Compound  Symmetry  Case  Functional  Remark  Volume per atom [A^3/atom]  lab value
Bi₂Sr₅O₂  P4/mmm, No. 123  -  r²SCAN0  -  28.7  -
chromium diboride  R-3m, No. 166  -  r2SCAN  -  7.7  CrB2 (P6/mmm): volume 7.82 Å³/atom (diffraction)
OsScLa  P4/nmm, No. 129  -  r2SCAN  -  23.4  -
ZrSc₂N₂  Immm, No. 71  -  r²SCAN+rVV10  -  14.1  -
InNaRb₂F₆  I4/m, No. 87  -  LDA  -  15.0  -
beryllium telluride  F-43m, No. 216  -  PET-MAD-S 1.6 (machine-learned potential)  -  22.7  -
InNaBr₄  I-4, No. 82  -  r²SCAN+rVV10  -  36.0  InNaBr4 (P212121): volume 32.80 Å³/atom (diffraction)
Zn₂TiSi  P4/mmm, No. 123  -  MACE-MPA-0 (machine-learned potential)  -  14.3  -
Ti₃Zr₃Ge₂As  P-62m, No. 189  (0001)-plane biaxial strain: +1%  r2SCAN  -  18.1  -
A15 AlV₃  -  -  HSE12  doubtful  13.4  -
GaPd  Pm-3m, No. 221  -  MS-PBEl  -  14.6  GaPd (P213): volume 14.68 Å³/atom (295 K, diffraction)
PtAg  P4/mmm, No. 123  1/1 superlattice  EAM (force field)  -  15.3  -
La₂GeSi  Pmc2₁, No. 26  -  PBEsol  -  25.3  -
Cd₂SeS  P3m1, No. 156  -  r2SCAN  -  27.1  -
Ga₅CuY  P4/mmm, No. 123  -  r2SCAN  -  17.9  -
PdTa₈  I4/mmm, No. 139  -  PBEsol  -  17.3  -
Fe4Zn3GaAl4  Imm2  -  r2SCAN  -  12.5  -
InZnTiHf  P4mm, No. 99  (001)-plane biaxial strain: +2.4%  PET-OMAD-S (machine-learned potential)  -  18.1  -
AgPt₇  Fm-3m, No. 225  -  TM  -  15.2  -
Cd₅PbTe₆  R3, No. 146  -  SOGGA  -  35.4  -
magnetite (ferrosoferric oxide)  Fd-3m, No. 227  uniaxial strain ε = +3% along [001]  PBEsol  doubtful  9.3  unstrained Fe3O4 (Fd-3m): volume 10.58 Å³/atom (diffraction)
GaFe₃Sb₂  P6/mmm, No. 191  -  HSE12  -  18.7  -
GaInSb₂O₈  P-1, No. 2  -  LDA  -  11.6  -
AlGaInP₃  Cc, No. 9  -  MACE-MPA-0 (machine-learned potential)  -  22.7  -
CdMgH₂O₂F₂  Pm, No. 6  -  PBEsol  -  10.0  -
Pb2MgI6  P-31m  -  r²SCAN+D3(BJ)  -  40.6  -
ZnAu₂Cu  P4/mmm, No. 123  -  PBEsol  -  14.7  -
Al₃Ti₂  P4/m, No. 83  -  LAK  -  16.2  -
Sn₂Sb₂Te₅  Cm, No. 8  -  HSE06  -  33.7  -
GeSi₆C  P3m1, No. 156  -  PBEsol  -  17.7  -
PbHfGe₂O₈  C2/m, No. 12  -  r2SCAN  -  11.3  -
P2Te2O7  C2/m  -  PBEsol  -  15.3  -